formula & space group & measured & theory & result \\
\hline
AgAsTeO6 & P-31c & - & AFQMC on the volume (with the RPA's size correction) & B_AFQMC 65.7 GPa; equilibrium volume V0 from auxiliary-field QMC 12.75 Å^3/atom; volume correction ΔV/V from AFQMC -0.9 % \\
Cu2AlBO4 & I-4 & - & AFQMC on the volume (with the RPA's size correction and r2SCAN's curve) & B_AFQMC 183.1 GPa; equilibrium volume V0 from auxiliary-field QMC 9.47 Å^3/atom \\
MgBeTe2 & I-42d & - & AFQMC on the volume (with the RPA's size correction) & B_AFQMC 48.7 GPa; equilibrium volume V0 from auxiliary-field QMC 27.40 Å^3/atom; volume correction ΔV/V from AFQMC -1.3 % \\
YSc(BO3)2 & R-3 & - & AFQMC on the volume (with the RPA's size correction) & B_AFQMC 158.1 GPa; equilibrium volume V0 from auxiliary-field QMC 10.84 Å^3/atom; volume correction ΔV/V from AFQMC -0.6 % \\
CaAg2Te2 & P-3m1 & - & AFQMC on the volume (with the RPA's size correction) & B_AFQMC 44.5 GPa; equilibrium volume V0 from auxiliary-field QMC 27.47 Å^3/atom; volume correction ΔV/V from AFQMC -0.5 % \\
layered lithium niobite & - & volume = 9.66 Å³/atom (diffraction) & AFQMC on the volume (with the RPA's size correction and r2SCAN's curve) & B_AFQMC 155.4 GPa; equilibrium volume V0 from auxiliary-field QMC 9.51 Å^3/atom \\
SrCd2P2 & P-3m1 & - & AFQMC on the volume (with the RPA's size correction) & B_AFQMC 65.1 GPa; equilibrium volume V0 from auxiliary-field QMC 23.59 Å^3/atom; volume correction ΔV/V from AFQMC -1.7 % \\
scheelite-type sodium yttrium molybdate & I-4 & - & AFQMC on the volume (with the RPA's size correction) & B_AFQMC 96.6 GPa; equilibrium volume V0 from auxiliary-field QMC 12.56 Å^3/atom; volume correction ΔV/V from AFQMC -0.3 % \\
Ca4P2O & I4/mmm & - & AFQMC on the volume (with the RPA's size correction) & B_AFQMC 65.4 GPa; equilibrium volume V0 from auxiliary-field QMC 21.62 Å^3/atom; volume correction ΔV/V from AFQMC 0.0 % \\
zircon-type yttrium arsenate & - & bulk modulus = 142 GPa (zircon, powder, 300 K, high-pressure XRD), volume = 12.40 Å³/atom (diffraction) & AFQMC on the volume (with the RPA's size correction and r2SCAN's curve) & B_AFQMC 136.8 GPa; equilibrium volume V0 from auxiliary-field QMC 13.03 Å^3/atom \\
yttrium oxytelluride & I4/mmm & - & AFQMC on the volume (with the RPA's size correction) & B_AFQMC 88.3 GPa; equilibrium volume V0 from auxiliary-field QMC 19.00 Å^3/atom; volume correction ΔV/V from AFQMC -1.0 % \\
Ruddlesden-Popper barium orthostannate & I4/mmm & volume = 16.17 Å³/atom (diffraction) & AFQMC on the volume (with the RPA's size correction) & B_AFQMC 110.8 GPa; equilibrium volume V0 from auxiliary-field QMC 16.27 Å^3/atom; volume correction ΔV/V from AFQMC 0.1 % \\
ordered Mg0.5Zn0.5TiO3 & R3 & - & AFQMC on the volume (with the RPA's size correction) & B_AFQMC 172.5 GPa; equilibrium volume V0 from auxiliary-field QMC 10.27 Å^3/atom; volume correction ΔV/V from AFQMC 0.0 % \\
NaAlSe2 & I4/mcm & NaAlSe2 (C2/c): volume = 24.88 Å³/atom (diffraction) & AFQMC on the volume (with the RPA's size correction) & B_AFQMC 31.9 GPa; equilibrium volume V0 from auxiliary-field QMC 22.58 Å^3/atom; volume correction ΔV/V from AFQMC -2.4 % \\
post-perovskite aluminum oxide & - & Al2O3 (R-3c): volume = 8.47 Å³/atom (diffraction); Al2O3 (phase not stated): bulk modulus = 255.07 GPa (298 K, adiabatic) & AFQMC on the volume (with the RPA's size correction) & B_AFQMC 207 GPa; equilibrium volume V0 from auxiliary-field QMC 8.22 Å^3/atom; volume correction ΔV/V from AFQMC 0.6 % \\
perovskite potassium magnesium trifluoride & Pm-3m & bulk modulus = 75 GPa (cubic perovskite, adiabatic), volume = 12.70 Å³/atom (diffraction) & AFQMC on the volume (with the RPA's size correction) & B_AFQMC 74.5 GPa; equilibrium volume V0 from auxiliary-field QMC 12.67 Å^3/atom; volume correction ΔV/V from AFQMC 0.4 % \\